Calculated properties

LDA (VWN) predicts that Nb11Os (space group Immm) has a density of electronic states g(E) within roughly 0.4 eV on either side of the Fermi level of 1.120 states/eV per atom.

PET-OMat-S (machine-learned potential) gives tetragonal Zn$_{2}$RuY$_{3}$ (space group P4/mmm, #123) a volume per atom of 21.9 Å³/atom.

HSE03 gives rhombohedral Al$_{2}$Ga$_{2}$In$_{3}$P$_{7}$ (space group R3m, #160) a calculated lowest direct bandgap of 1.759 eV.

rev-vdW-DF2 predicts that 3R-molybdenum disulfide (uniaxial strain ∥ [11$\bar{2}$0]: -1.5%) has a volume per atom of 17.7 Å³/atom. As measured, unstrained MoS2 (R3m) has a volume of 17.73 Å³/atom (diffraction).

HSE gives Si4GeSn3 (space group Pmm2) a volume per atom of 25.4 Å³/atom.

DFT-LDA predicts that tetragonal VZnAgO$_{4}$ (space group I$\bar{4}$, #82) has a C$_{33}$ of 96.83 GPa, a C$_{44}$ of 17.65 GPa, a Poisson's ratio from the Hill-averaged bulk and shear moduli of 0.405, an aggregate compressional wave velocity V$_{P}$ of 4.388 km/s, a S-wave velocity of the polycrystalline material of 1.752 km/s and an elastic Debye temperature θ$_{D}$ of 242.9 K.

r²SCAN predicts that triclinic VMgAgSO$_{3}$ (space group P1, #1) has a volume per atom of 17.5 Å³/atom.

GGA-PBEsol predicts that YScIn2N4 (space group R-3m) (at 10 GPa) has a ΔV/V of -4.776 %.

GGA-PBEsol gives rhombohedral MgPb$_{2}$N$_{6}$C$_{6}$O$_{6}$ (space group R$\bar{3}$, #148) (remark: doubtful: the cell isn't fully relaxed) a calculated energy band gap of 3.64 eV.

PET-OMat-S (machine-learned potential) gives tetragonal MoLu$_{2}$O$_{6}$ (space group I$\bar{4}$2m, #121) (remark: without LO-TO splitting) a highest phonon wavenumber at q = 0 (without LO–TO splitting) of 884 cm⁻¹.

rMS-RPBEl gives trigonal AgYSeS (space group P3m1, #156) a formation energy per atom of -1.25 eV per atom.

GGA-PBEsol gives tetragonal PtMn$_{2}$W (space group P4/mmm, #123) (uniaxial strain ∥ [110]: +0.8%) an average lateral strain of -0.212 %.